Computed values

YLuZn17 in R3m; PET-OMat-S (machine-learned potential); bulk modulus B0: 79 GPa
zinc tin antimonide, (110) film, around 9 angstroms thick, outermost antimony swapped out for phosphorus; HSE06@PBE; conduction band minimum below the vacuum level: 4.40 eV
monoclinic GeSi2N4 in Cc, neutral point defect Va_Ge, simulation box of 28 atoms; HSE06; theoretical largest gap near EF: 2.617 eV; theoretical HOMO-LUMO gap: 1.295 eV; net μ_spin per cell: 4 Bohr magnetons; largest local magnetic moment (spin contribution): 0.555 Bohr magnetons
fluorite-type Al2Cu, (1 1 1) facet, 9.9 Å thick film; r²SCAN; avg. NN distance rNN: 2.455 angstrom; distance between the top and bottom atomic planes of the slab: 7.898 angstrom; shortest interatomic distance d_min: 2.426 angstrom
SnGeTi2O8 in P3; PBEsol; ΔHf: -2.27 eV per atom
orthorhombic Cu3Zn2 in Immm, (0 0 1) facet, 6.7 Å thick film; PBE; avg. NN distance rNN: 2.528 angstrom; distance between the top and bottom atomic planes of the slab: 5.111 angstrom; shortest interatomic distance d_min: 2.521 angstrom
orthorhombic Ta2GeTe in Imm2, (0 1 0) facet, 7.2 Å thick film; PBEsol; D(E) averaged from about 0.2 eV below to about 0.2 eV above EF: 0.554 states/eV per atom
PbSiCTe, neutral Te-on-Pb antisite in a sheet, 36-atom cell; HSE06; theoretical largest gap near EF: 1.240 eV; theoretical HOMO-LUMO gap: 0.149 eV
trigonal ScLuAl2O6 in P-3m1, point defect Cl_O (site 1 of 3), on 1 of 18 sublattice sites; PBE+rVV10L; net μ_spin per cell: 0.939 Bohr magnetons; largest local magnetic moment (spin contribution): 0.226 Bohr magnetons
orthorhombic titanium monosilicide in Cmmm, (0 1 0) facet, 10.3 Å thick film; LDA (remark: doubtful: it includes the strain energy of another functional's geometry); surface formation energy: 1.52 J m⁻²
trigonal MoVSTe3 in P3m1, neutral point defect Va_Te (site 2 of 3), simulation box of 24 atoms; PBE+D3(BJ); net μ_spin per cell: 0.001 Bohr magnetons; largest local magnetic moment (spin contribution): 0.001 Bohr magnetons
orthorhombic VCo2NiSi2 in Pmn2_1; PBE; ΔHf: -0.46 eV per atom
tetragonal ordered NaBr0.5Cl0.5 in P4/mmm; PBE; D_calc: 2.656 g/cm^3; avg. NN distance rNN: 2.930 angstrom; average bond length from Cl to its 6 closest atoms: 2.933 angstrom; average bond length from Br to its 6 closest atoms: 2.933 angstrom
trigonal ordered W0.5Mo0.5Se1.5Te0.5 in P3m1, point defect Nb_W, on 1 of 4 sublattice sites; r2SCAN+D3(BJ); unit-cell parameter a: 3.382 angstrom; unit-cell parameter c: 13.18 angstrom; average distance from the dopant site to its 6 nearest neighbors: 2.652 angstrom; relative variation of the volume per atom: 0.621 %
orthorhombic magnesium germanium nitride in Pna2_1, (0 1 0) facet, 6.6 Å thick film; PBEsol; theoretical electronic band gap: 2.04 eV; vs experiment: MgGeN2 (Pna21): band gap 4.28 eV (film, optical transmittance)
ordered TiTe1.5S0.5, sheet; HSE06; theoretical electronic band gap: 0.19 eV